Calculated properties

SCAN run on rhombohedral cobalt nickel silicide Co4NiSi10 (R-3m) finished: computed energy band gap = 0.00 eV
HSE06@PBE run on rhombohedral LiInPBr (R3m) finished: computed energy band gap = 1.41 eV
DFT (PBE) run on monoclinic Nb6CP5 (P2/m), at a pressure of 9 GPa finished: computed energy band gap = 0.00 eV
PBEsol+D3(BJ) run on trigonal In3P2As (P3m1), -0.5% biaxial strain parallel to (0001) (remark: doubtful: the gap is so narrow that the bands may be crossed or inverted) finished: computed energy band gap = 0.11 eV
HSE06@PBE run on rhombohedral gallium aluminum oxide GaAlO3 (R3c), +0.5% biaxial strain parallel to (0001) finished: computed energy band gap = 5.90 eV [observed: GaAlO3 (alloy, R-3c): band gap = 6.45 eV (film, XPS energy-loss onset)]
PW91 run on monoclinic hafnium zirconium oxide HfZrO4 (Cm), fixed HfTiO4 cell finished: computed energy band gap = 4.80 eV
GW (G₀W₀@LDA) run on 3C-SiC (F-43m) finished: computed energy band gap = 2.26 eV [observed: band gap = 2.2 eV (β (cubic, diamond-type))]
DFT (PBEsol) run on hexagonal zirconium carbide Zr3C2 (P63/mmc), fixed Ti3C2 cell finished: computed energy band gap = 0.00 eV
revPBE run on trigonal tungsten vanadium nitride WVN2 (P3m1), [1-100]–[11-20] shear strain: +1.8% finished: computed energy band gap = 0.00 eV
DFT (PBEsol) run on tetragonal Sc2S2Se (I-4m2) finished: computed energy band gap = 0.32 eV
r2SCANh run on vacancy-ordered double perovskite Cs2TeCl6 (Fm-3m), at a pressure of 2 GPa finished: computed energy band gap = 3.17 eV [observed: Cs2TeCl6 (Fm-3m) at ambient pressure: optical gap = 3.15 eV (powder, 300 K, UV-vis absorption)]
DFT-LDA run on tetragonal barium iron sulfide BaFe2S4 (I4/m), -0.5% [001] uniaxial strain finished: computed energy band gap = 0.00 eV
HSE06@PBE run on NaAgBr2 (P4/mmm), on the lattice of NaAgCl2 finished: computed energy band gap = 2.19 eV
DFT-LDA run on wurtzite CdSe (P63mc), +3% uniaxial strain along [11-20], other dimensions held finished: computed energy band gap = 0.38 eV [observed: unstrained CdSe (P63mc): band gap = 1.8 eV (0 K)]
DFT (PBEsol) run on MgGa2O4 (I4/mmm) finished: computed energy band gap = 0.00 eV
DFT-LDA run on rhombohedral Sb3Ga4As7 (R3m) (remark: doubtful: the cells may differ in a second way, such as a distortion that only some of them made, so their differences needn't come from the stated change) finished: computed energy band gap = 0.00 eV
GW (G₀W₀@PBE) run on rock-salt RbBr (Fm-3m), at 1 GPa finished: computed energy band gap = 6.80 eV [observed: RbBr (rocksalt, Fm-3m) at ambient pressure: band gap = 7.4 eV]
DFT (PBE) run on rhombohedral manganese titanium tin oxide Mn2TiSnO6 (R3) finished: computed energy band gap = 0.75 eV
HSE03 run on hexagonal Ge2SiC (P-6m2), at a pressure of 2 GPa finished: computed energy band gap = 0.00 eV
DFT (PBEsol) run on orthorhombic Ca-Pb-Sn compound Ca2PbSn5 (Pmmm), [100]–[001] shear strain: +4.5% finished: computed energy band gap = 0.00 eV
DFT (PBEsol) run on orthorhombic TaNb3CN3 (Pmm2) finished: computed energy band gap = 0.00 eV
PBE0@PBE run on rhombohedral sodium silver niobium oxide NaAgNb2O6 (R3) finished: computed energy band gap = 4.85 eV
DFT-LDA run on orthorhombic indium aluminum phosphide In3AlP4 (Pmm2), fixed In3AlAs4 cell finished: computed energy band gap = 0.33 eV [observed: In3AlP4 (alloy, P63mc): band gap = 2.05 eV (nanostructure, 300 K, cathodoluminescence)]
PBE0 run on tetragonal Mg4CGe (P4/mmm) finished: computed energy band gap = 0.81 eV